DFT results

HSE06@PBE gives OI-HfO2 (+1.6% (001) biaxial strain) a theoretical minimum direct band gap of 5.845 eV. As measured, unstrained HfO2 (monoclinic, P21/c) has a smallest direct gap of 5.61 eV (powder, 300 K, diffuse reflectance).